We ran PBEsol on tetragonal Mn4Si7 in P-4c2, #116 and found that its B_0 is 209 GPa.
We ran r²SCAN+rVV10 on Ca3BiAs in Pmmn and found that its computed band gap E_g is 0.96 eV.
When orthorhombic AsHfV in Pnma, #62 is calculated with r2SCAN, the formation enthalpy is -0.89 eV/atom.
We ran r2SCAN on orthorhombic AsGeNi in Pmn2_1, #31 and found that its B_0 is 122 GPa.
When Sr2H2Te in P-3m1 is calculated with HSE06, the volume is 25.4 Å^3/atom.
We ran HSEsol on monoclinic In31LuS16Se32 in Cm, #8 and found that its computed SOC-corrected band gap is 2.26 eV, its mass per unit volume is 4.25 g/cm³ and its energy relative to competing phases is 70 meV/atom.
We ran r2SCAN on monoclinic barium hexathiohypodiphosphate in P2_1/c, #14 and found that its volume is 26.4 Å^3/atom. In the lab, it shows a volume of 25.44 Å³/atom (diffraction).
We ran r2SCAN on the (013) surface plane of orthorhombic CuDy2Ni2 in Immm, #71 (NM calculation) and found that its WF is 3.24 eV.
We ran r2SCAN on interstitial O in NbRhP in Pnma and found that its binding energy of a single interstitial O atom is 0.35 eV, its excess volume of the cell with one added O atom over the pristine cell is 9.0 Å³ and its change in the cell's net magnetic moment due to a single oxygen interstitial is 0.00 μB.
We ran r²SCAN+rVV10 on zincblende magnesium selenide and found that its E_b (hydrogenic donor) is 74.4 meV, its donor Bohr radius is 14.7 angstrom and its static dielectric constant for point-charge screening is 6.6.
We ran r2SCAN on the (3-1-21) surface plane of rhombohedral HfOZr3 in R-3, #148 and found that its surface energy per unit area is 1.99 J/m^2.
When tetragonal Al8In23LuP32 in P-42m, #111 is calculated with r²SCANh, the volume is 24.3 Å^3/atom.